First-principles data

compound  symmetry  system  functional  remark  atomic volume [Å^3/atom]  measured
orthorhombic Cs2InAs  Amm2, #38  -  PBEsol  -  42  -
half-Heusler ZrPdSn  -  (111) plane strained biaxially by +2%  HSE06  -  22  unstrained ZrPdSn (F-43m): volume 21.05 Å³/atom (diffraction)
orthorhombic V2Ru5Ir  Amm2, #38  -  PET-MAD-S 1.6 (machine-learned potential)  -  14  -
BaSrZnMoO6  F-43m  -  PBEsol  -  13  -
TiW2NbC4  Pmm2  -  HISS  -  10  -
monoclinic HfTi2O6  Cm, #8  -  r²SCAN  -  12  -
CsKH2I4  I422  at 1 GPa  CHGNet 0.3.0 (machine-learned potential)  -  36  -
monoclinic MoTeS4  P2/m, #10  (100) plane strained biaxially by +1%  rVV10  doubtful: it relaxed to a cell whose proportions differ from the given one's by over 8%  23  -
trigonal LaTiBiO6  P312, #149  -  MACE-MPA-0 (machine-learned potential)  -  15  -
orthorhombic LaYPt2  Amm2, #38  (001) plane strained biaxially by +1.6%  r2SCAN+SOC  -  24  -
trigonal AlLaNi2As2  P-3m1, #164  -  HISS  -  16  -
monoclinic NaGaAs  C2/m, #12  1.5 GPa  HSE06  -  23  -
hexagonal Ru2Ge  P-62m, #189  -  PET-OMAD-S (machine-learned potential)  -  14  -
rhombohedral GeSi8C  R3m, #160  -  LDA  -  18  -
trigonal TiNbSnC  P-3m1, #164  -  PBEsol  -  15  -
tetragonal ZrTaSi  P4/nmm, #129  -  PET-OMAD-S (machine-learned potential)  -  18  -
rhombohedral Li2Hg2PSb  R3m, #160  -0.5% uniaxial strain parallel to [1-100]  HSE06  -  22  -
YLuV2Se8  I-4  -  r²SCAN  -  25  -
rhombohedral V3Mo3Sn2  R32, #155  -  MACE-MPA-0 (machine-learned potential)  -  16  -
Y2Sc  Cmcm  -  r²SCAN  -  30  -
rock-salt InSe  Fm-3m, #225  (001) plane strained biaxially by +0.75%  TPSS  doubtful: the k-mesh, or the interpolation on it, may be too coarse  26  -
monoclinic MgNa2SnSSe3  Cm, #8  -  PET-OMat-S (machine-learned potential)  -  30  -
V4Ni  C2/m  +3% biaxial strain in the (001) plane  r²SCAN  -  13  -
tetragonal Nb2Pb  I4/mmm, #139  -  SevenNet-0 (machine-learned potential)  -  20  -
triclinic ZrTi3S8  P1, #1  -  r²SCAN  -  19  -
monoclinic Zr2CuPdAl2  C2/m, #12  -  HSE06  -  17  -
LaRuCo2  C2/m  -  HSE06  doubtful  20  -
tetragonal Ca3AsIBr2  P4/mmm, #123  -  r²SCAN  -  31  -
ScPd2InGa2  P-3m1  -  r2SCAN+D3(BJ)  -  17  -
HfPdAgAl  F-43m  at 5 GPa  HISS+SOC  -  16  -
orthorhombic Zr2S  Cmcm, #63  -  PBEsol  -  20  -
Ti2CuGe  P4/mmm  +1% biaxial strain in the (001) plane  optB88-vdW  -  15  -